DFT results

r-boron nitride, ultrathin sheet, 3L | HSE06@PBE | theoretical smallest direct gap: 5.786 eV [expt.: BN (hexagonal layered, P63/mmc): smallest direct gap 6.36 eV (film, 300 K, photocurrent excitation spectroscopy)]
(11-20)-oriented ordered KCl0.5Br0.5 surface (No. 166), slab thickness = 8.8 Å | HSE06 | theoretical smallest direct gap: 5.298 eV
HfSiO4 (hafnium(IV) silicate) (No. 119) | HSE06@PBE | theoretical smallest direct gap: 5.779 eV
cubic aluminum monophosphide | HSE06@PBE | theoretical smallest direct gap: 3.953 eV [expt.: smallest direct gap 3.62 eV]
CdSe (cadmium(II) selenide), (110)-oriented film, around 13 angstroms thick, outermost selenium swapped out for tellurium | PBE+D4 | theoretical smallest direct gap: 0.925 eV
(11-20)-oriented Ga2 N1 P1 surface (No. 156), slab thickness = 7.0 Å | r2SCAN | theoretical smallest direct gap: 1.466 eV
GaAl2As3 (Imm2), (100) surface, 8.0 Å film | HSE06 | theoretical smallest direct gap: 2.036 eV
ordered Ga0.6Al0.4As (No. 44) | rSCAN | theoretical smallest direct gap: 1.161 eV [expt.: Ga0.6Al0.4As (alloy, F-43m): band gap 1.92 eV (film, 296 K, band-edge photoluminescence peak energy, composition by AES)]
(11-20)-oriented Al1 Ga2 N3 surface (No. 156), slab thickness = 4.8 Å | HSE06 | theoretical smallest direct gap: 2.507 eV [expt.: Al1 Ga2 N3 (alloy, P63mc): band gap 4.09 eV (film, photoluminescence peak)]
ordered GeSb2Se1.5Te2.5 (No. 8) | HSE06@PBE | theoretical smallest direct gap: 0.682 eV
(110)-oriented rutile titanium(IV) oxide surface, slab thickness = 6.4 Å | HSE06 | theoretical smallest direct gap: 4.121 eV [expt.: bulk TiO2 (rutile, P42/mnm): smallest direct gap 3.2 eV]
(100)-oriented Cs2 F1 I1 surface (No. 127), slab thickness = 4.4 Å | PBEsol | theoretical smallest direct gap: 2.624 eV